First-principles data

Calculations on SrCu7O12 (space group Im-3) with r²SCAN yield a largest atom-resolved magnetic moment of 0.57 μB, a spontaneous magnetization of 0.00 T, a magnitude of the spin polarization at the Fermi level of 0.00 % and an energy advantage of parallel spin alignment over the best alternative arrangement of -31 meV per magnetic atom.
Calculations on the (10-2) surface of NaTaTe2 (space group P21/m) with r²SCAN+rVV10 yield a γ_surf of 0.5 J m⁻².
With HSE, we obtain for LiCuO2 (space group C2/m) a theoretical bandgap of 2.3 eV.
With r²SCAN, we obtain for the (11-22) Y7CdGa16 surface (space group P6/mmm) a work function φ of 3.9 eV.
Calculations on the (113) Zn19S18 surface (space group P-4m2) with r²SCAN yield a γ_surf of 1.2 J m⁻².
Calculations on W5Re2C7 (space group Amm2) with r²SCAN yield a shear modulus of 308 GPa and a Young's modulus E of 741 GPa.
Calculations on the (33-2) V3Mn5Si16 surface (space group C2/m) with r²SCAN yield a work function φ of 4.4 eV.
With derived from a search for surface states (r²SCAN), we obtain for AgAl3As2S2 (space group Pmc2_1) a surface-to-bulk band gap ratio (semilocal DFT) of 100 %.
With r²SCAN, we obtain for the (011) LiMgMnIn14As16 surface (space group C2) a γ_surf of 0.6 J m⁻².
Calculations on ordered In0.5Al0.5P (space group Pmn2_1) with HSE yield a theoretical bandgap of 2.2 eV. Experimentally, In0.5Al0.5P (zincblende random alloy, F-43m) has a smallest direct gap of 2.6 eV (film, low-temperature optical absorption).
With HSE, we obtain for BeSiB2As4 (space group I-4) a theoretical bandgap of 1.4 eV.
With BEEF-vdW, we obtain for Zr8Co7Bi8 (space group F-43m) a net magnetic moment μ of 0.0 μB per atom.